Simulation summary

Sc2YN3 in C2/m, #12 by PET-OMat-S (machine-learned potential) → incompressibility 175 GPa
ZnCd4Se4Te in R3m, #160, under uniaxial strain of -1% in the [0001] direction by DFT (PBE) → lattice parameter a 4.388 Å, lattice parameter c 53.33 Å, mass density 5.369 g/cc, mean NN distance 2.638 Å, shortest bond length from Cd to its first coordination sphere 2.662 Å, longest Cd bond length in the first coordination shell 2.837 Å
β-germanium(IV) nitride, under uniaxial strain of +3% in the [0001] direction by DFT (PBEsol) → CBM effective mass 0.23 m0
SnHfPb2O6 in Fm-3m, #225 by DFT (r2SCAN) → volume per atom 13.8 Å^3/atom
Nb5TaN6 in C2/m, #12, (001)-plane biaxial strain: +2% by DFT (PBEsol) → density of states within about 0.4 eV of the Fermi energy 0.404 states/eV per atom, average in-plane stress (σxx + σyy)/2 (tensile > 0) 11.51 GPa
ordered CdS0.5Se0.5 in P3m1, #156 by DFT (LDA) → theoretical bandgap 0.60 eV
Ga5AlP6 in Cm, #8 by DFT (r2SCAN) → E_f -0.56 eV per atom
TiSiO4 (titanium orthosilicate) in P-6m2, #187, under uniaxial strain of +1% in the [1-100] direction by PET-OMAD-S (machine-learned potential) (remark: without LO-TO splitting) → highest-frequency Γ mode without LO–TO splitting 1183 cm⁻¹
MgZn2O3 in P3m1, +2.4% biaxial strain in the (0001) plane by DFT (PBEsol) → lattice parameter a 3.333 Å, lattice parameter c 15.07 Å, mass density 4.653 g/cc, mean NN distance 1.991 Å, shortest bond length from O to its first coordination sphere 1.981 Å, longest O bond length in the first coordination shell 2.008 Å
Be2CsBO3F2 in R32, #155 by hybrid DFT (HSE06) → theoretical minimum vertical band gap 7.669 eV; vs lab value: optical gap 8.23 eV (UV absorption edge)
PtCoTi2Zr2 in C2/m, #12, (100)-plane biaxial strain: +1% by DFT (PBEsol) → lattice parameter a 8.642 Å, b-axis lattice constant 5.354 Å, lattice parameter c 5.326 Å, mass density 8.831 g/cc, mean NN distance 2.665 Å, shortest bond length from Co to its first coordination sphere 2.542 Å
GaAl2BN4 in Pmm2 by vdW-DF-C09 → volume per atom 11.4 Å^3/atom
SnSi5 in I-4m2, #119, under uniaxial strain of -1.2% in the [100] direction by DFT (PBEsol) (remark: doubtful: the gap is so narrow that the bands may be crossed or inverted) → theoretical minimum vertical band gap 0.141 eV
rock-salt HfN in Fm-3m by WC → density of states within about 0.2 eV of the Fermi energy 0.313 states/eV per atom, average Fermi velocity 10.70 10⁵ m/s
h-boron nitride, (0001)-plane biaxial strain: -1.5% by GFN1-xTB (tight binding) → volume per atom 9.0 Å^3/atom; vs lab value: unstrained BN (P63/mmc): volume 9.04 Å³/atom (diffraction)
monoclinic lithium metatitanate, +2% biaxial strain parallel to (100), zero out-of-plane strain by DFT (PBE) → strain energy Es 4.695 meV/atom, average in-plane stress (σxx + σyy)/2 (tensile > 0) 4.439 GPa